wolframite NiWO4(010), thickness t = 11.2 Å; r²SCAN (remark: not the ground state); computed band gap Eg 1.71 eV; vs experiment: bulk NiWO4 (wolframite, P2/c): band gap = 2.97 eV
AgInSn (space group R3m); GGA-PBEsol; computed band gap Eg 0.00 eV
ordered PbSe0.5Te0.5 (space group R3m); HSE; computed band gap Eg 1.40 eV; vs experiment: PbSe0.5Te0.5 (alloy, Fm-3m): band gap = 0.3 eV (300 K, optical gap)
Be4SbAsN6 (space group Cm); GLLB-SC; computed band gap Eg 4.16 eV
FeCo2Al3 (space group P4/mmm), (110) surface, 8.0 Å film; r²SCAN; computed band gap Eg 0.00 eV
PtPd2Cu (space group Cmcm); HSE12s; computed band gap Eg 0.00 eV
VCoPtPd(100) (space group I-4m2), thickness t = 7.5 Å; r²SCAN (remark: doubtful); computed band gap Eg 0.00 eV
Ti4CuZn, (110) film, about 10 Å thick, with Ni for the outermost Cu; r²SCAN; computed band gap Eg 0.00 eV
TaRh2Al, (110) slab, approx. thickness 10 Å, In instead of the outermost Al; HISS; computed band gap Eg 0.00 eV
Nb3Al2(100) (space group P4/mbm), thickness t = 17.4 Å; LDA; computed band gap Eg 0.00 eV
CaMgLa4Zn6 (space group I4/mmm); r²SCAN; computed band gap Eg 0.00 eV
Ti2Si(10-10) (space group P-62m), thickness t = 5.9 Å; GGA-PBEsol; computed band gap Eg 0.00 eV
MgMnAu2 (space group Fm-3m); PBEsol+DMFT; computed band gap Eg 0.00 eV
MoPd3(11-20) (space group R-3m), thickness t = 8.2 Å; HSE; computed band gap Eg 0.00 eV
SrCuMnSe3(010) (space group P21/m), thickness t = 5.9 Å; r²SCAN; computed band gap Eg 0.00 eV
MgSi2O5 (space group Cmcm); rVV10; computed band gap Eg 4.26 eV
NiPt5Al2 (space group I4/mmm); HSE; computed band gap Eg 0.00 eV
ScVSb, (001) film, about 13 Å thick (on the ordered crystal's own axes), with Zr for the outermost Sc; PBEsol+DMFT; computed band gap Eg 0.00 eV
KBiSTe(11-20) (space group R3m), thickness t = 6.4 Å; HSE12; computed band gap Eg 1.88 eV
Sc2HfGa (space group P4/mmm); HSE12s; computed band gap Eg 0.00 eV
Ti3VC2Sb2(11-20) (space group P3m1), thickness t = 8.0 Å; HSE; computed band gap Eg 0.00 eV
NbW2S3Te3 (space group Cm), freestanding sheet, 1-layer slab; rev-vdW-DF2; computed band gap Eg 0.00 eV
WMo4Se10 (space group Cm), sheet, 1 layer; HSE06+D3(BJ); computed band gap Eg 1.92 eV; vs experiment: bulk Mo0.8W0.2Se2 (alloy, P63/mmc): smallest direct gap = 1.55 eV (single crystal, 300 K, A exciton transition energy, exciton binding not added, piezoreflectance)
LaSc2Al2(100) (space group P4/mbm), thickness t = 4.3 Å; HISS+SOC; computed band gap Eg 0.00 eV
Cs2MnCl6(110) (space group Fm-3m), thickness t = 3.6 Å; HSE; computed band gap Eg 2.50 eV
Zr3N2 (space group R-3c), (0001) surface, 5.2 Å film; r²SCAN; computed band gap Eg 0.00 eV
Ag5Al3(11-20) (space group R3m), thickness t = 5.8 Å; HISS; computed band gap Eg 0.00 eV
CaZnP (space group C2/m); r²SCAN; computed band gap Eg 0.94 eV
TaRu3Ge2(110) (space group P4/mmm), thickness t = 8.5 Å; HSE; computed band gap Eg 0.00 eV
Zn3S2Te (space group P63mc); GGA-PBEsol; computed band gap Eg 0.23 eV
Ba2GeO2S2 (space group P21/m), (010) surface, 15.3 Å film; HSE; computed band gap Eg 4.27 eV
BaIn3Bi, (100) film, about 7 Å thick, with Pb for the outermost In; PBEsol+D3(BJ); computed band gap Eg 0.00 eV